First-principles data

Q: What does DFT-PBEsol give for Ac4O4BrCl3 (I4mm)?
A: The direction-averaged optical dielectric constant is 4.264, the directionally averaged long-wavelength refractive index is 2.065 and the refractive index difference ne − no is -0.030.

Q: What does DFT-PBEsol give for LiCu2TaSeS3 (Cm)?
A: The direction-averaged optical dielectric constant is 5.176 and the directionally averaged long-wavelength refractive index is 2.275.

Q: What does SOGGA give for CsYCdBr6 (P312)?
A: The direction-averaged optical dielectric constant is 3.007, the directionally averaged long-wavelength refractive index is 1.734 and the refractive index difference ne − no is -0.146.

Q: What does DFT-PBEsol give for MgZnGeO4 (Imma)?
A: The direction-averaged optical dielectric constant is 3.987 and the directionally averaged long-wavelength refractive index is 1.997.

Q: What does DFT-PBEsol give for MgZnAl4O8 (Amm2)?
A: The direction-averaged optical dielectric constant is 3.539 and the directionally averaged long-wavelength refractive index is 1.881.

Task: estimate the DFT-PBEsol result for TaNb3N4O4 (C2).
Answer: direction-averaged optical dielectric constant 8.717 and directionally averaged long-wavelength refractive index 2.952

Q: What does DFT-PBEsol give for ScTaO4 (I4_1/a)?
A: The direction-averaged optical dielectric constant is 5.492, the directionally averaged long-wavelength refractive index is 2.344 and the refractive index difference ne − no is -0.112.

Q: What does DFT-PBEsol give for MgZn2Al3Sb3Te3 (Cm)?
A: The direction-averaged optical dielectric constant is 9.883 and the directionally averaged long-wavelength refractive index is 3.144.

Q: What does DFT-PBEsol give for LiH3Si2O6 (Fdd2)?
A: The direction-averaged optical dielectric constant is 2.504 and the directionally averaged long-wavelength refractive index is 1.582.

Q: What does DFT-PBEsol give for K4Mg4As2BiSb (I4mm) (remark: doubtful)?
A: The direction-averaged optical dielectric constant is 7.883 and the directionally averaged long-wavelength refractive index is 2.808.

Task: estimate the EV93 result for K2CdSiTe4 (I-42m).
Answer: direction-averaged optical dielectric constant 5.898 and directionally averaged long-wavelength refractive index 2.429

Q: What does DFT-PBEsol give for beta-quartz GeO2?
A: The direction-averaged optical dielectric constant is 2.776, the directionally averaged long-wavelength refractive index is 1.666 and the refractive index difference ne − no is 0.011.
Experimentally, GeO2 (P42/mnm) has an electronic permittivity of 4.1 (in the basal plane). Experimentally, GeO2 (hexagonal, P3121) has a size of the birefringence of 0.04. Experimentally, GeO2 (phase not stated) has a refractive index of 1.708 (at 589 nm, cation coordination 4, mean if anisotropic).

Q: What does HLE16 give for KIn2ClBr2 (I4/mmm)?
A: The direction-averaged optical dielectric constant is 3.601 and the directionally averaged long-wavelength refractive index is 1.898.

Task: estimate the DFT-PBEsol result for BaAl4O7 (Pmn2_1).
Answer: direction-averaged optical dielectric constant 2.986, optical absorption threshold at 10 per micron 5.730 eV, reflectance at 589 nm 7.831 %, index of refraction at 589 nm 1.777, imaginary refractive index (589 nm) 0.000 and index of refraction at 193 nm 2.271

Q: What does DFT-PBEsol give for La2YScO6 (P-6m2)?
A: The direction-averaged optical dielectric constant is 3.844 and the directionally averaged long-wavelength refractive index is 1.961.

Task: estimate the SG4 result for MgZrSe2 (P6_3/mmc) (remark: doubtful).
Answer: direction-averaged optical dielectric constant 15.74 and directionally averaged long-wavelength refractive index 3.967